Simulation summary

When Os2SnTi (No. 225) is calculated with r2SCAN, the volume is 15.5 Å³/atom.
We ran MACE-MPA-0 (machine-learned potential) on CdHgSTe (No. 160) (-1.2% biaxial strain in the (10-10) plane) and found that its frequency of the lowest Γ-point optical mode (negative values denote imaginary frequencies) is 20.85 cm⁻¹.
When Co4Ge4NbTa3 (No. 215) is calculated with PBEsol, the one-third of the trace of the high-frequency dielectric tensor is 20.59, the n_∞ (orientational average) is 4.538 and the Δn (n_e − n_o) is 0.000.
We ran r2SCAN on InRh2Ti (No. 123) and found that its volume is 15.6 Å³/atom.
When Cs2OsO2Br4 (C2/m) is calculated with r2SCANh, the calculated band-gap energy is 2.90 eV.
We ran r2SCAN+rVV10 on NbNi4V3 (No. 139) and found that its ΔH_f is -0.14 eV per atom.
We ran RS-DDH+SOC on O12Se3Te (No. 3) (+4.5% shear strain between [001] and [010]) and found that its calculated minimum direct band gap is 3.353 eV.
We ran r2SCAN on Hf3La (No. 187) and found that its density ρ is 11.23 g/cm³, its average nearest-neighbor distance is 3.134 Å, its cell parameter a is 3.258 Å, its lattice parameter c is 10.85 Å and its avg. NN distance at the Hf site (12 neighbors) is 3.245 Å.
We ran r2SCAN on C2GeSc6Si (No. 225) (+1.6% biaxial strain in the (001) plane) and found that its volume is 17.8 Å³/atom.
When HfN2OTi (No. 107) is calculated with r2SCAN, the density ρ is 5.737 g/cm³, the average nearest-neighbor distance is 1.927 Å, the cell parameter a is 3.881 Å, the lattice parameter c is 10.39 Å and the avg. NN distance at the Ti site (5 neighbors) is 1.997 Å.
When Sr5Se4Te (Immm) (+3.6% uniaxial strain along [001]) is calculated with BEEF-vdW, the strain-induced change in total energy is 7.138 meV/atom and the tension-positive uniaxial stress is 1.931 GPa.
We ran Hartree-Fock on c-trizirconium tetranitride (No. 220) (+2% biaxial strain in the (001) plane) and found that its volume is 12.0 Å³/atom. Measurements on unstrained Zr3N4 (I-43d) find a volume of 10.94 Å³/atom (diffraction).
When AlCGaO (No. 25) is calculated with SCAN+rVV10, the volume is 11.6 Å³/atom.
When AgO6Y3 (No. 10) is calculated with HSE06 (remark: doubtful: it includes the strain energy of another functional's geometry), the ΔH_f is -2.73 eV per atom.
We ran N12-SX on Mo2Se5Ta2Te3 (No. 156) and found that its net magnetic moment μ is 0.08 Bohr magnetons per atom.
We ran r2SCAN on CdSiN2 (I-42d) (-2.25% biaxial strain in the (001) plane) and found that its strain-induced change in total energy is 8.849 meV/atom and its mean in-plane stress (negative in compression) is -5.344 GPa.